First-principles data

According to HSE, AgSn4 [I4/mmm] has a calculated E_gap of 0.00 eV. At the OFR2 level, AlAsTeZn [R3m] shows a V/N of 25.1 Å³/atom. At the PET-OMAD-S (machine-learned potential) level, As2BiCsZn4 [P4/mmm] (1 GPa) (remark: without LO-TO splitting) shows a maximum zone-center phonon frequency (no LO-TO splitting) of 226 cm⁻¹. At the DFT-LDA level, 4H hexagonal Ag (uniaxial strain ε = -2.4% along [11-20]) (remark: doubtful) shows an E(ε) − E(0) of 2.826 meV atom⁻¹. According to HSE06+D3, Hf2TiS6 [P-3m1] (+1% biaxial strain in the (0001) plane) has a lowest zone-center optical phonon frequency (negative if imaginary) of 15.99 cm⁻¹. At the GGA-PBEsol level, GaSiZr4 [I422] shows a V/N of 19.3 Å³/atom. According to AM05, IrO4Pd [Cmmm] ((001) biaxial strain, ε = +2.25%) has an average DOS within approximately ±0.2 eV of the Fermi level of 0.834 states/eV per atom and a max. atomic spin moment ms of 0.000 μ_B. At the r²SCAN level, CaNSbY2 [P4/mmm] shows a V/N of 22.0 Å³/atom. At the PET-OMat-S+D3(BJ) (machine-learned potential) level, ordered CaTe0.25Se0.75 [R-3m] shows a formation energy per atom of -1.99 eV per atom. At the SCAN level, SnPbSi2O8 [Cmm2] shows a calculated smallest direct gap of 1.183 eV. According to r²SCAN, AgAlCaLa [P4mm] has a V/N of 26.5 Å³/atom. According to HISS, C2Zr3 [R3m] has a calculated E_gap of 0.00 eV. At the GGA-PBEsol level, PbSe2Sr [C2/m] (lattice fixed to that of SrSnSe2) (remark: doubtful) shows a direction-averaged optical dielectric constant of 13.49 and a static refractive index n(0) averaged over directions of 3.673. According to r²SCAN, Cu2S2SeSi [Imm2] has a V/N of 18.5 Å³/atom. At the r²SCAN level, Mg2NbPd3 [P4/mmm] (+2% biaxial strain in the (100) plane) shows a lowest zone-center optical phonon frequency (negative if imaginary) of 77.67 cm⁻¹. At the HSEsol level, 3R-Se2Ta [R3m] (applied [1-100]–[11-20] shear of +1.5%) shows a calculated E_gap of 0.00 eV. Experimentally, unstrained Se2Ta (R3m) has a band gap of 0 eV (a metal, no gap). At the DD-RSH-CAM level, CsKLi2Te2 [P-3m1] shows a calculated E_gap of 3.87 eV. According to HSE, As3GaIn3Sb [Amm2] (biaxially strained by +3.6% in the (100) plane, cell otherwise fixed) has an E(ε) − E(0) of 30.95 meV atom⁻¹ and an average of the two in-plane principal stresses (tension taken as positive) of 4.023 GPa. At the GGA-PBEsol level, Al2CuPt [I-4m2] shows a direction-averaged ρλ of 14.43 10⁻¹⁶ Ω m², an ab-plane ρ × λ of 12.41 10⁻¹⁶ Ω m², a (ρλ)_c of 21.42 10⁻¹⁶ Ω m², a Poisson's ratio (Hill) of 0.331, an aggregate compressional wave velocity VP of 5.179 km s⁻¹ and a speed of sound (shear waves, polycrystal) of 2.603 km s⁻¹. According to DFT-LDA, H4Lu2S2Sr [I4/mmm] (uniaxial strain ε = +0.5% along [100]) has an E(ε) − E(0) of 0.144 meV atom⁻¹ and a uniaxial stress (tension positive) of 0.780 GPa. At the r2SCAN+D4 level, BiInO3 [Cm] shows a formation energy per atom of -1.54 eV per atom. At the LAK level, A15 IrV3 (applied [001]–[110] shear of +2.25%) shows an average DOS within approximately ±0.2 eV of the Fermi level of 0.447 states/eV per atom. According to r2SCAN+SOC, IrB3 [P-6m2] has an average DOS within approximately ±0.2 eV of the Fermi level of 0.389 states/eV per atom and an average band velocity magnitude at EF of 5.707 10⁵ m/s. According to GGA-PBEsol, TiW3 [Fm-3m] (lattice fixed to that of W3Mo) has a room-temperature resistivity of 7.0 μΩ-cm.